Formula  Symmetry  System  Theory  Remark  Result  expt.
brownmillerite Sr2In2O5  Ima2, orthorhombic  +2.4% isotropic strain within the (100) plane  PBEsol  -  ΔE vs. the undeformed cell 8.808 meV per atom; avg. in-plane stress (+ = tension) 3.755 GPa  -
ordered Mg0.25Zn0.75Se  P3m1, trigonal  -  revM11  -  computed band-gap energy 7.1 eV  -
ZrTiMoN3  P312  -  HSE06  -  DOS within ~0.4 eV of EF 0.293 states/eV per atom  -
ZnSnO3  C2/m, monoclinic  -  rVV10  -  bulk modulus 58 GPa  -
AuSn  Fm-3m, cubic  -  PBEsol  -  ΔEf -0.1 eV atom⁻¹  AuSn (hexagonal, P63/mmc): formation enthalpy = -30.5 kJ/mol, or -0.158 eV/atom (298 K)
InBiO2  R-3m, rhombohedral  -  SG4  -  lowest optical-branch frequency at the BZ center (negative for an imaginary mode) 51.39 cm-1  -
FrLiHgS2  I-4m2, tetragonal  sheared by +1.5% between the [110] and [001] axes  HSE06  -  computed band-gap energy 2.1 eV  -
GaAlB2N4  R3m  +1% biaxial strain in the (0001) plane  DSH  -  computed direct band gap 5.730 eV  -
rock-salt HgO  Fm-3m  -  LDA  doubtful: it includes the strain energy of another functional's geometry  ΔEf -0.4 eV atom⁻¹  HgO (montroydite, Pnma): formation enthalpy = -21.71 kcal/mol (red form)
CaPbCdO2ICl  Cm, monoclinic  -  r2SCAN  -  ΔEf -1.8 eV atom⁻¹  -
RuAg4  R-3m, rhombohedral  -  r2SCAN+rVV10  -  V/N 16 Å3/atom  -
Mn2CdZnO4  I-42m, tetragonal  at the lattice parameters of Mg2CdZnO4  LDA  -  computed band-gap energy 0.0 eV  -
MgAg2Cu  I4/mmm, tetragonal  -1.2% isotropic strain within the (110) plane  LDA (VWN)  -  DOS within ~0.2 eV of EF 0.296 states/eV per atom; average vF 12.07 10⁵ m/s  -
Hg3In3AsP2Se3  Cm, monoclinic  -  AM05  doubtful: it includes the strain energy of another functional's geometry  ΔEf -0.2 eV atom⁻¹  -
Zn3V2O8  P-1, triclinic  at 10 gigapascals  PBEsol  doubtful: the cell isn't fully relaxed  computed direct band gap 2.166 eV  Zn3V2O8 (Cmce) at ambient pressure: band gap = 2.96 eV (powder, UV-vis absorption edge with integrating sphere)
CoPtCu10  C2/m, monoclinic  -  HSE06  -  ΔEf -0.1 eV atom⁻¹  -
TaPt5  Cmmm, orthorhombic  at 8 gigapascals  r2SCAN  -  cell length a 3.898 Å; b 11.73 Å; c-axis length 3.969 Å; mass density 21.16 g cm⁻³; mean nearest-neighbor separation 2.719 Å; shortest Ta nearest-neighbour distance 2.700 Å  -
SrMg3Cu2  P6/mmm, hexagonal  at the lattice parameters of SrMg3Ag2  r2SCAN  -  ρλ product along [001] 9.843 10⁻¹⁶ Ω m²  -
Rb4Ta3NbO12  Im-3m  -  r2SCAN+D3(BJ)  -  ΔEf -2.8 eV atom⁻¹  -
CrNiP  P-62m, hexagonal  -  r2SCAN  -  V/N 12 Å3/atom  -
LiSc2TaO6  P21/c  -  HSE06  -  computed direct band gap 5.675 eV  -
SrCa3Sb4N4  Cm, monoclinic  -  r2SCAN  -  average distance between Ca and its 4 nearest neighbours 2.466 Å; average distance between Sr and its 4 nearest neighbours 2.573 Å  -
KAgHfF6  P312, trigonal  -  r2SCAN  without LO-TO splitting  highest phonon wavenumber at q = 0 (without LO–TO splitting) 577 cm-1  -
ordered HgS0.75Te0.25  R3m, rhombohedral  -  PET-OMAD-S (machine-learned potential)  -  bulk modulus 52 GPa  -